| crystal | space group | system | lab value | theory | remark | result |
|---|---|---|---|---|---|---|
| hexagonal Ga2B2N3P | P-6m2 | - | - | rev-vdW-DF2 | - | volume 14.6 Å³/atom |
| hexagonal Sc2SeTe2 | P-6m2 | - | - | RPBE | doubtful | density of states within about 0.2 eV of the Fermi level 0.044 states/eV per atom |
| hexagonal In2NI | P-6m2 | - | - | SCAN | doubtful: the gap is so narrow that the bands may be crossed or inverted | calculated smallest direct gap 0.402 eV |
| tetragonal Hf3PbSr2O9 | P4/mmm | - | - | r2SCAN | doubtful: it includes the strain energy of another functional's geometry | formation energy -3.42 eV/atom |
| cubic BaPbO3 | Pm-3m | - | - | PBE+U | doubtful | density of states within about 0.2 eV of the Fermi level 0.157 states/eV per atom |
| rhombohedral GeSi13 | R3 | - | - | LDA | - | formation energy 0.00 eV/atom |
| MoFeCuMg | P4mm | - | - | PBEsol | - | density of states within about 0.2 eV of the Fermi level 0.701 states/eV per atom; mean Fermi velocity 3.176 10⁵ m/s; spin polarisation near the Fermi level -32.51 %; largest spin moment on one atom 2.418 μB |
| kalsilite (AlKSiO4) | P63 | - | volume 14.32 Å³/atom (diffraction) | PBE | - | volume 14.9 Å³/atom |
| monoclinic Sn2Ge3SiN8 | C2 | biaxially strained by +3.6% in the (001) plane | - | PBE0@PBE | - | calculated band gap 2.50 eV |
| B5AlP4As2 | Cm | - | - | PBEsol | without LO-TO splitting | highest zone-center phonon frequency 787 cm-1 |
| NaNdO2 | I41/amd | - | - | HSEsol | not the ground state | net magnetic moment 0.75 μB/atom |
| monoclinic Ni6Pt7Co | C2/m | uniaxial [001] strain of +1.5% | - | MACE-MPA-0 (machine-learned potential) | - | volume 13.5 Å³/atom |